[DFT (PBEsol)] (11-20)-oriented 2H-silicon carbide surface in No. 186, 6.2 Å film, hydrogen-capped: E_vac − E_VBM = 5.28 eV
[revPBE+D3(BJ)] ordered In0.5Ga0.5S in No. 160, sheet, 2 layers (remark: doubtful): E_vac − E_VBM = 6.15 eV
[DFT (PBEsol)] Ba2AgAuBi2 in P-6m2, (11-20) surface, 5.0 Å film: E_vac − E_VBM = 3.31 eV
[vdW-DF-cx] BSb in F-43m, (110) surface, 9.2 Å film: E_vac − E_VBM = 4.83 eV
[hybrid DFT (HSE06)] ordered In0.5Ga0.5Se in No. 160, sheet, 1 layer (remark: doubtful): E_vac − E_VBM = 6.56 eV
[DFT (PBEsol)] Y3BiO4Cl4, sheet (remark: doubtful): E_vac − E_VBM = 6.44 eV
[HSE06@PBE] (11-20)-oriented NaBiSe2 surface in No. 160, 4.9 Å film: E_vac − E_VBM = 5.84 eV
[r²SCAN+rVV10] 3R-molybdenum disulfide in No. 160, sheet, 2 layers (remark: doubtful): E_vac − E_VBM = 5.62 eV; vs experiment: MoS2 (2H monolayer, P63/mmc): ionisation energy 6.02 eV (monolayer, UPS)
[RPBE] C in Fd-3m, (110) surface, 11.4 Å film, hydrogen-capped: E_vac − E_VBM = 3.13 eV
[DFT (PBE)] (11-20)-oriented 2H delafossite copper gallium oxide surface, 4.5 Å film: E_vac − E_VBM = 4.83 eV
[DFT (PBE)] (0001)-oriented phenacite-type germanium nitride surface, 6.2 Å film: E_vac − E_VBM = 6.19 eV
[HSE06@PBE] ordered GaTe0.5Se0.5 in No. 164, sheet, 2 layers (remark: doubtful): E_vac − E_VBM = 5.85 eV
[DFT (r2SCAN)] Sn2Si3C4Ge in P3m1, (11-20) surface, 3.4 Å film: E_vac − E_VBM = 4.87 eV
[vdW-DF-C09] (100)-oriented ordered Zr0.5Ti0.5O2 surface in No. 31, 5.8 Å film: E_vac − E_VBM = 7.41 eV
[WC] (110)-oriented half-Heusler TiPtGe surface in No. 216, 10.4 Å film: E_vac − E_VBM = 4.31 eV
[DFT (r2SCAN)] (001)-oriented titanium dioxide-II surface in No. 60, 9.8 Å film: E_vac − E_VBM = 7.33 eV; vs experiment: TiO2 (P42/mnm): ionisation energy 7.36 eV (single crystal, (001) face, photoelectron spectroscopy)